DFT results

Compound  Space group  Case  measured  Method  Remark  Result
ZnMgPI  No. 156  -  -  SevenNet-0 (machine-learned potential)  -  single-crystal elastic constant C44 5.38 GPa; Voigt-Reuss-Hill Poisson ratio ν_VRH 0.375; isotropic aggregate VP 3.463 km/s; speed of sound (shear waves, polycrystal) 1.547 km/s; elastic Debye temperature θD 167.5 K
HfSiC2  No. 115  -  -  PET-OMat-S (machine-learned potential)  -  single-crystal elastic constant C44 4.13 GPa
NbSiC2  No. 156  -  -  PET-MAD-S 1.6 (machine-learned potential)  -  single-crystal elastic constant C44 57.92 GPa; Voigt-Reuss-Hill Poisson ratio ν_VRH 0.327; isotropic aggregate VP 7.927 km/s; speed of sound (shear waves, polycrystal) 4.023 km/s; elastic Debye temperature θD 580.0 K
In3SrNaP4  No. 215  -  -  DFT-PBEsol  -  single-crystal elastic constant C44 8.99 GPa; Voigt-Reuss-Hill Poisson ratio ν_VRH 0.390; isotropic aggregate VP 4.044 km/s; speed of sound (shear waves, polycrystal) 1.716 km/s; elastic Debye temperature θD 191.9 K
ZnNi3Cr2  No. 123  -  -  MACE-MPA-0 (machine-learned potential)  -  single-crystal elastic constant C44 131.6 GPa
IrCuAl6  P-6m2  -  -  PET-OMat-S (machine-learned potential)  -  single-crystal elastic constant C44 27.09 GPa
La3FeAl2O9  P4/mmm  -  -  MACE-MPA-0 (machine-learned potential)  -  single-crystal elastic constant C44 119.0 GPa; Voigt-Reuss-Hill Poisson ratio ν_VRH 0.252; isotropic aggregate VP 7.186 km/s; speed of sound (shear waves, polycrystal) 4.136 km/s; elastic Debye temperature θD 606.4 K
Hg2Cd4Se5Te  P3m1  -  -  Stillinger-Weber (force field)  -  single-crystal elastic constant C44 22.47 GPa; Voigt-Reuss-Hill Poisson ratio ν_VRH 0.291; isotropic aggregate VP 3.530 km/s; speed of sound (shear waves, polycrystal) 1.917 km/s; elastic Debye temperature θD 207.9 K
SrBaLi2Cl6  No. 123  -  -  PET-MAD-S 1.6 (machine-learned potential)  -  single-crystal elastic constant C44 21.31 GPa
VTaN2  No. 187  -  -  DFT-PBEsol  -  single-crystal elastic constant C44 252.2 GPa; Voigt-Reuss-Hill Poisson ratio ν_VRH 0.209; isotropic aggregate VP 7.833 km/s; speed of sound (shear waves, polycrystal) 4.753 km/s; elastic Debye temperature θD 735.8 K
ScGa3O6  No. 146  -  -  MACE-MPA-0 (machine-learned potential)  -  single-crystal elastic constant C44 66.57 GPa; Voigt-Reuss-Hill Poisson ratio ν_VRH 0.319; isotropic aggregate VP 7.113 km/s; speed of sound (shear waves, polycrystal) 3.669 km/s; elastic Debye temperature θD 558.9 K
Zn3SeTe2  No. 119  -  -  SevenNet-0 (machine-learned potential)  -  single-crystal elastic constant C44 22.72 GPa; Voigt-Reuss-Hill Poisson ratio ν_VRH 0.339; isotropic aggregate VP 3.589 km/s; speed of sound (shear waves, polycrystal) 1.773 km/s; elastic Debye temperature θD 196.2 K
ZnMgO2  No. 156  -  -  SevenNet-l3i5 (machine-learned potential)  -  single-crystal elastic constant C44 42.39 GPa; Voigt-Reuss-Hill Poisson ratio ν_VRH 0.341; isotropic aggregate VP 6.574 km/s; speed of sound (shear waves, polycrystal) 3.231 km/s; elastic Debye temperature θD 467.6 K
iron  No. 225  -  Fe (Im-3m): Poisson's ratio = 0.29 (polycrystal, 295 K), transverse speed of sound = 3.24 km/s (polycrystal, 295 K); Fe (bcc, Im-3m): longitudinal speed of sound = 5912 m/s (polycrystal); Fe (α, Im-3m): Debye temperature = 467 K (bulk)  DFT (LDA)  doubtful  single-crystal elastic constant C44 290.9 GPa; Voigt-Reuss-Hill Poisson ratio ν_VRH 0.253; isotropic aggregate VP 8.077 km/s; speed of sound (shear waves, polycrystal) 4.643 km/s; elastic Debye temperature θD 721.1 K
cubic rubidium lead tribromide  -  -  -  DFT-r2SCAN  -  single-crystal elastic constant C44 4.02 GPa; Voigt-Reuss-Hill Poisson ratio ν_VRH 0.322
CuNiPt2  No. 187  -  -  EAM (force field)  -  single-crystal elastic constant C44 34.94 GPa; Voigt-Reuss-Hill Poisson ratio ν_VRH 0.393; isotropic aggregate VP 3.848 km/s; speed of sound (shear waves, polycrystal) 1.614 km/s; elastic Debye temperature θD 233.4 K
AlGaBAs3  No. 156  -  -  PET-MAD-S 1.6 (machine-learned potential)  -  single-crystal elastic constant C44 45.61 GPa
SnMg2SiO6  No. 146  -  -  MACE-MPA-0 (machine-learned potential)  -  single-crystal elastic constant C44 65.50 GPa; Voigt-Reuss-Hill Poisson ratio ν_VRH 0.269; isotropic aggregate VP 7.567 km/s; speed of sound (shear waves, polycrystal) 4.257 km/s; elastic Debye temperature θD 647.0 K
rock-salt NbC  Fm-3m  -  C44 = 150 GPa (rock salt, single crystal), Poisson's ratio = 0.22 (298 K), Debye temperature = 761 K (NaCl type, calorimetric)  DFT-PBEsol  -  single-crystal elastic constant C44 177.2 GPa; Voigt-Reuss-Hill Poisson ratio ν_VRH 0.225; isotropic aggregate VP 8.839 km/s; speed of sound (shear waves, polycrystal) 5.265 km/s; elastic Debye temperature θD 776.1 K
In2NAs  No. 115  fixed In2NP cell  -  DFT-PBEsol  -  single-crystal elastic constant C44 24.74 GPa; Voigt-Reuss-Hill Poisson ratio ν_VRH 0.402; isotropic aggregate VP 4.538 km/s; speed of sound (shear waves, polycrystal) 1.840 km/s; elastic Debye temperature θD 228.5 K
Sn3Si4Ge7  No. 160  -  -  PET-MAD-S 1.6 (machine-learned potential)  -  single-crystal elastic constant C44 31.02 GPa; Voigt-Reuss-Hill Poisson ratio ν_VRH 0.267; Vickers hardness (empirical model) 5.342 GPa; isotropic aggregate VP 4.844 km/s; speed of sound (shear waves, polycrystal) 2.733 km/s; elastic Debye temperature θD 311.8 K
LaBi2O4Cl  P4/mmm  on the lattice of YBi2O4Cl  -  MACE-MPA-0 (machine-learned potential)  -  single-crystal elastic constant C44 9.02 GPa; Voigt-Reuss-Hill Poisson ratio ν_VRH 0.371; isotropic aggregate VP 3.924 km/s; speed of sound (shear waves, polycrystal) 1.775 km/s; elastic Debye temperature θD 230.1 K
zirconium mononitride  No. 225  fixed TiN cell  unstrained ZrN (B1, Fm-3m): Debye temperature = 515 K (calorimetric, computed per mole of metal atoms only, low-temperature specific heat)  DFT-PBEsol  -  single-crystal elastic constant C44 125.8 GPa; Voigt-Reuss-Hill Poisson ratio ν_VRH 0.330; isotropic aggregate VP 10.40 km/s; speed of sound (shear waves, polycrystal) 5.236 km/s; elastic Debye temperature θD 831.2 K
cubic perovskite barium ruthenate  -  -  -  DFT-PBE  -  single-crystal elastic constant C44 83.36 GPa; highest spin magnetic moment among all atomic sites 1.159 μ_B; Voigt-Reuss-Hill Poisson ratio ν_VRH 0.267; isotropic aggregate VP 5.982 km/s; speed of sound (shear waves, polycrystal) 3.375 km/s; elastic Debye temperature θD 472.6 K
GaIn3S6  No. 146  -  -  MACE-MPA-0 (machine-learned potential)  -  single-crystal elastic constant C44 15.59 GPa; Voigt-Reuss-Hill Poisson ratio ν_VRH 0.373; isotropic aggregate VP 4.747 km/s; speed of sound (shear waves, polycrystal) 2.134 km/s; elastic Debye temperature θD 257.1 K
HgCsSb  No. 194  -  -  DFT (LDA)  -  single-crystal elastic constant C44 11.51 GPa; Voigt-Reuss-Hill Poisson ratio ν_VRH 0.278; isotropic aggregate VP 2.638 km/s; speed of sound (shear waves, polycrystal) 1.462 km/s; elastic Debye temperature θD 144.4 K
Sc4InN5  R-3m  -  -  SevenNet-0 (machine-learned potential)  -  single-crystal elastic constant C44 81.18 GPa; Voigt-Reuss-Hill Poisson ratio ν_VRH 0.281; isotropic aggregate VP 7.564 km/s; speed of sound (shear waves, polycrystal) 4.176 km/s; elastic Debye temperature θD 609.8 K
VWSi  No. 107  -  -  PET-OMat-S (machine-learned potential)  -  single-crystal elastic constant C44 77.52 GPa; Voigt-Reuss-Hill Poisson ratio ν_VRH 0.328; isotropic aggregate VP 5.630 km/s; speed of sound (shear waves, polycrystal) 2.848 km/s; elastic Debye temperature θD 393.8 K
CsCl-type AgZn  -  -  C44 = 54.8 GPa (ultrasonic pulse-echo data of Matsuo 1980)  DFT-PBEsol  -  single-crystal elastic constant C44 67.48 GPa; Voigt-Reuss-Hill Poisson ratio ν_VRH 0.388
HgCdSe2  P3m1  -  -  DFT-PBE  -  single-crystal elastic constant C44 11.66 GPa; Voigt-Reuss-Hill Poisson ratio ν_VRH 0.358; isotropic aggregate VP 3.113 km/s; speed of sound (shear waves, polycrystal) 1.463 km/s; elastic Debye temperature θD 156.8 K
PdCo2Fe3  No. 123  -  -  PET-OMat-S (machine-learned potential)  -  single-crystal elastic constant C44 99.89 GPa; Voigt-Reuss-Hill Poisson ratio ν_VRH 0.325; isotropic aggregate VP 5.478 km/s; speed of sound (shear waves, polycrystal) 2.788 km/s; elastic Debye temperature θD 403.2 K
YAlN2  P3m1  -  -  MACE-MPA-0 (machine-learned potential)  -  single-crystal elastic constant C44 99.31 GPa; Voigt-Reuss-Hill Poisson ratio ν_VRH 0.298; isotropic aggregate VP 7.517 km/s; speed of sound (shear waves, polycrystal) 4.029 km/s; elastic Debye temperature θD 592.0 K